We ran MACE-MPA-0 (machine-learned potential) on RuCu4Al3 in P3m1 and found that its volume is 13.5 Å^3/atom.
We ran PBEsol on Nb₃V₃Ir₂ in No. 155 and found that its volume is 15.0 Å^3/atom.
We ran HSE06 on YGe in No. 11 and found that its volume is 22.6 Å^3/atom.
We ran rev-vdW-DF2 on Na₃Ag₃Sb₂ in No. 166 (+2% uniaxial strain parallel to [0001]) and found that its volume is 26.4 Å^3/atom.
When La6Al2O in Fm-3m (-0.75% uniaxial strain along [110]) is calculated with HISS, the volume is 29.4 Å^3/atom.
When SiGe in No. 187 is calculated with GFN1-xTB (tight binding), the volume is 23.2 Å^3/atom.
We ran r2SCAN on Zr2Co2Ag in Immm (+1.5% biaxial strain in the (001) plane) and found that its volume is 16.8 Å^3/atom.
We ran PET-OMat-S (machine-learned potential) on TiCrRu₆ in No. 123 and found that its volume is 13.9 Å^3/atom.
When MgLaCu2 in Fm-3m (+1.2% biaxial strain in the (111) plane) is calculated with r2SCAN+SOC, the volume is 20.4 Å^3/atom.
We ran PET-OMat-S (machine-learned potential) on VWPt₆ in No. 187 and found that its volume is 15.3 Å^3/atom.
When CsBa₂TlI₆ in No. 146 is calculated with PET-MAD-S 1.6 (machine-learned potential), the volume is 54.8 Å^3/atom.
We ran HSE06 on ScAu4 in I4/m (+2.4% uniaxial strain along [110]) and found that its volume is 17.9 Å^3/atom.
When LuSbO₄ in No. 15 is calculated with r2SCAN, the volume is 12.0 Å^3/atom.
When Mg₂CdZn₃Te₆ in No. 156 is calculated with r2SCAN, the volume is 31.4 Å^3/atom.
We ran MACE-MPA-0+D3(BJ) (machine-learned potential) on α-antimony(III) telluride (-1.6% uniaxial strain parallel to [11̄00]) and found that its volume is 31.4 Å^3/atom. In the lab, unstrained Sb2Te3 (R-3m) shows a volume of 31.97 Å³/atom (302 K, diffraction).
We ran r2SCAN on Rh5Cu in P4/mmm (at 16 GPa) and found that its volume is 12.7 Å^3/atom.
We ran r2SCAN on MgZnO2 in R3m (at 6 GPa) and found that its volume is 11.4 Å^3/atom.
We ran LDA on chalcopyrite copper gallium disulfide (-3% uniaxial strain parallel to [110]) and found that its volume is 17.6 Å^3/atom. In the lab, unstrained CuGaS2 (I-42d) shows a volume of 18.75 Å³/atom (diffraction).
We ran HISS+SOC on GaAl₃SbAs₃ in No. 156 and found that its volume is 24.1 Å^3/atom.
When TiCuAg in No. 194 is calculated with MS1, the volume is 14.8 Å^3/atom.
We ran r2SCAN+D3(BJ) on Y₅C in No. 166 and found that its volume is 27.9 Å^3/atom.
We ran SevenNet-l3i5 (machine-learned potential) on Ag₂Ge in No. 2 and found that its volume is 18.4 Å^3/atom.
When Pb3SnSTe3 in R3m (-2% uniaxial strain along [0001]) is calculated with PBEsol, the volume is 30.6 Å^3/atom.
We ran MACE-MPA-0 (machine-learned potential) on La2Ni2AsP in Amm2 and found that its volume is 20.0 Å^3/atom.